Computed values

Formula; Space group; Case; Theory; Remark; Formation energy [eV per atom]; measured
L12 Ni₃Al; -; -; HSE06; doubtful: it includes the strain energy of another functional's geometry; -0.47; formation enthalpy = -37.5 kcal/mol, or -0.407 eV/atom (L1_2)
Sr₃TiAl₂O₉; P3̄m1, no. 164; -; MS2; doubtful: it includes the strain energy of another functional's geometry; -3.01; -
Ta₆RhPt₅; Immm, no. 71; -; PET-OMat-S (machine-learned potential); -; -0.63; -
Mg₃Y₃Au₂Ga; P6̄2m, no. 189; -; r2SCAN+SOC; doubtful: it includes the strain energy of another functional's geometry; -0.69; -
Mo₂STe₃; C2/m, no. 12; atomically thin sheet, 1 layer; PET-OMAD-S (machine-learned potential); doubtful: it includes the strain energy of another functional's geometry; -0.39; -
Li₆SnSi₂F₁₈; P3, no. 143; -; r2SCAN+D3(BJ); -; -3.26; -
Hf₄Zr₂VSb₂; Amm2, no. 38; -; HSE06; -; -0.42; -
CuInSe₂; I4̄2m, no. 121; -; PBEsol; -; -0.32; CuInSe2 (I-42d): formation enthalpy = -200 kJ/mol
Cs2ThI6; Fm-3m; -; BEEF-vdW; -; -1.71; -
ErCuGe; P6₃mc, no. 186; -; PBEsol; -; -0.70; -
Ru₉Zn₇Sb₈; Fm3̄m, no. 225; -; r2SCAN+SOC; -; -0.22; -
Ca₂LaYGa₄Ge₄; C2/m, no. 12; -; PBEsol; -; -0.63; -
TiNb₂Si₅Ge; C2, no. 5; -; r²SCAN; -; -0.50; -
RuInSn; P4/mbm; -; BEEF-vdW; doubtful: it includes the strain energy of another functional's geometry; -0.03; -
GaAl₄P₂As₃; Imm2, no. 44; -; MS0; doubtful: it includes the strain energy of another functional's geometry; -0.64; -
Ni12Sn3Sb; P4/mmm; -; LDA; doubtful: it includes the strain energy of another functional's geometry; -0.13; -
Zr2MoRh; Fm-3m; -; r²SCAN; -; -0.46; -
SnPt₂O₆; C2/m, no. 12; atomically thin sheet, 1 layer; r2SCAN+D3(BJ); -; -0.87; -
UPtSn; P6̄2m, no. 189; -; MACE-MPA-0 (machine-learned potential); -; -0.51; -
Pd₂Co₈Ni; C2/m, no. 12; -; r²SCAN; -; 0.02; -
CoCu₂Al₂; I4mm, no. 107; -; r²SCAN; -; -0.21; -
ZrMo₂O₈; C2/m, no. 12; -; rSCAN; doubtful: it includes the strain energy of another functional's geometry; -2.59; -
Hf₃In₅; Cmmm, no. 65; -; OFR2; doubtful: it includes the strain energy of another functional's geometry; -0.18; -
Pt₂TeSCl₄; P1, no. 1; -; vdW-DF2; -; -0.61; -
Hf2Ti3MoSi4; Pm; -; PET-OMat-S (machine-learned potential); -; -0.72; -
ZrTiN; Pmmn; -; PBEsol; -; -1.36; -
CdZn3S4; Pmn21; -; PET-MAD-S 1.6 (machine-learned potential); -; -0.95; -
TaWS₃Se; Pm, no. 6; atomically thin sheet, 1 layer; rev-vdW-DF2; doubtful: it includes the strain energy of another functional's geometry; -0.94; -
Bi₂In₂Ga₂Se₉; C2/m, no. 12; -; r2SCAN+D3(BJ); -; -0.53; -
RbSb; P2₁2₁2₁, no. 19; -; PBEsol; -; -0.42; formation enthalpy = -100 kJ/mol (298.15 K, National Bureau of Standards selected value)
NiGe₄; P4/nbm, no. 125; -; PBEsol; -; -0.06; -
Pd₆Sn₂Si; P6̄2m, no. 189; -; OFR2; doubtful: it includes the strain energy of another functional's geometry; -0.60; -